DFT results

Task: estimate the GGA-PBEsol result for lanthanum aluminum germanide (P-6m2).
Answer: a-axis lattice constant 4.286 Å, unit-cell parameter c 4.301 Å, theoretical density 5.787 g/cm³ and mean nearest-neighbor separation 2.743 Å

Q: What does GGA-PBEsol give for ScPd (Pm-3m)?
A: The a-axis lattice constant is 3.267 Å, the theoretical density is 7.212 g/cm³ and the mean nearest-neighbor separation is 2.829 Å.
When it is measured, a = 3.283 Å (experimental lattice constant quoted from earlier work).